Experiment gives unstrained GeSe (orthorhombic layered, Pnma) a smallest direct gap of 1.21 eV (300 K, photoreflectance).
Q: What does GW (G₀W₀@PBE) give for alpha-GeSe in Pnma (+0.75% uniaxial strain along [001])?
A: The calculated smallest valence-to-conduction band gap at the same k-point is 1.169 eV.

When Zn3Mn (α) is measured, the ordered moment is 2.5 μB (for Mn, neutron diffraction).
Q: What does LDA (VWN) give for L12 Zn3Mn in No. 221 (remark: not the ground state)?
A: The density of states within about 0.2 eV of the Fermi energy is 0.601 states/eV per atom, the avg. Fermi velocity vF is 4.650 10⁵ m/s, the spin polarisation near the Fermi level is -24.57 % and the largest single-site spin moment (m_max) is 2.704 μB.